With r2SCAN meta-GGA, we obtain for Ni6SnSb in R-3m (2 + 2 superlattice) a formation energy from the elements of -0.13 eV per atom. With r2SCAN meta-GGA, we obtain for Au$_3$InSb$_2$ in I4/mmm a formation energy from the elements of -0.11 eV per atom. With SevenNet-0 (machine-learned potential), we obtain for monoclinic BaBiO$_3$ in C2/m a formation energy from the elements of -1.87 eV per atom. Calculations on Ca$_2$Al$_4$SnGe in Cmmm with GGA-PBEsol yield a formation energy from the elements of -0.23 eV per atom. With RPA@r2SCAN, we obtain for LiRuNiGa in F$\bar{4}$3m a formation energy from the elements of -0.16 eV per atom. Calculations on Ti2PdIrSiGe in Pm (1 + 1 superlattice) with SevenNet-l3i5 (machine-learned potential) yield a formation energy from the elements of -0.83 eV per atom. Calculations on Co2ZrSi2 in I4/mmm with r2SCAN meta-GGA yield a formation energy from the elements of -0.77 eV per atom. With PET-MAD-S 1.6 (machine-learned potential), we obtain for LaCuAuGaGe in Imm2 (3 + 3 superlattice) a formation energy from the elements of -0.62 eV per atom. In the lab, SnS (Pnma) shows a formation enthalpy of -0.518 eV/atom (298 K). Calculations on α-SnS in Pnma with r2SCAN+rVV10 yield a formation energy from the elements of -0.56 eV per atom. Experimentally, ScNi (Pm-3m) has a formation enthalpy of -89.4 kJ/mol (powder, direct synthesis calorimetry). Calculations on ScNi in Pm$\bar{3}$m with DFT-LDA (remark: doubtful: it includes the strain energy of another functional's geometry) yield a formation energy from the elements of -0.52 eV per atom. Calculations on Pd3Al in Pm-3m with RPA@r2SCAN yield a formation energy from the elements of -0.63 eV per atom. Calculations on Nb2V2Pt in P2/m (1 + 1 superlattice) with GGA-PBEsol yield a formation energy from the elements of -0.18 eV per atom. Calculations on UAsSe in P4/nmm with HSE06 hybrid DFT (remark: doubtful: it includes the strain energy of another functional's geometry) yield a formation energy from the elements of -1.43 eV per atom. Calculations on Hf$_2$TeSe in Pmc2$_1$ with HSE06 hybrid DFT yield a formation energy from the elements of -0.95 eV per atom. Calculations on Ti$_8$CoIr in P2$_1$/m (2/2 SL) with MACE-MPA-0 (machine-learned potential) yield a formation energy from the elements of -0.31 eV per atom. Calculations on Yb$_4$Bi$_2$O in I4/mmm with r2SCAN meta-GGA (remark: doubtful: it includes the strain energy of another functional's geometry) yield a formation energy from the elements of -1.96 eV per atom. Calculations on Zr2Ti2IrCu in Pmm2 (2 + 2 superlattice) with DFT-LDA (remark: doubtful: it includes the strain energy of another functional's geometry) yield a formation energy from the elements of -0.32 eV per atom. With GGA-PBEsol, we obtain for LaNi$_2$Pb in Pmma a formation energy from the elements of -0.38 eV per atom. In the lab, TiB (Pnma) shows a formation enthalpy of -160.2 kJ/mol (orthorhombic, 298 K). With r2SCAN meta-GGA, we obtain for TiB in Pnma a formation energy from the elements of -0.89 eV per atom. In the lab, Cu3Al (phase not stated) shows a formation enthalpy of -16.8 kcal/mol (298 K). With HSE06 hybrid DFT, we obtain for Cu$_3$Al in Pmmn a formation energy from the elements of -0.20 eV per atom. With AM05, we obtain for MgAuB4 in P6/mmm (2 + 2 superlattice) a formation energy from the elements of 0.26 eV per atom. With mBEEF, we obtain for IrPb$_2$ in Fm$\bar{3}$m a formation energy from the elements of 0.08 eV per atom. In experiments on SrO2 (tetragonal, I4/mmm), the formation enthalpy is -153.2 kcal/mol (298 K). With GGA-PBEsol, we obtain for SrO$_2$ in C2/c a formation energy from the elements of -2.01 eV per atom. Calculations on TaNbAs4 in P2/m (1 + 1 superlattice) with GGA-PBEsol yield a formation energy from the elements of -0.56 eV per atom. Calculations on NbPt in Pmma with r2SCAN meta-GGA yield a formation energy from the elements of -0.70 eV per atom. With TM, we obtain for MgPt$_2$In in P4/mmm (remark: doubtful: it includes the strain energy of another functional's geometry) a formation energy from the elements of -0.66 eV per atom. Calculations on Cu$_3$Ru$_3$Ir$_2$ in P$\bar{3}$m1 (2/2 SL) with GGA-PBEsol yield a formation energy from the elements of 0.11 eV per atom. Calculations on LaYAl$_2$O$_6$ in P4/mmm (2/2 SL) with r2SCAN meta-GGA yield a formation energy from the elements of -3.63 eV per atom. Calculations on chalcopyrite AgAlS$_2$ with SCAN (remark: doubtful: it includes the strain energy of another functional's geometry) yield a formation energy from the elements of -0.92 eV per atom. With GGA-PBEsol, we obtain for Sc4AuCu2Cd in R-3m a formation energy from the elements of -0.40 eV per atom. With GGA-PBEsol, we obtain for TiAlRu in Pmmm (1/1 SL) a formation energy from the elements of -0.52 eV per atom. Calculations on CaScCuSe$_3$ in P2$_1$/m with LAK (remark: doubtful: it includes the strain energy of another functional's geometry) yield a formation energy from the elements of -1.55 eV per atom.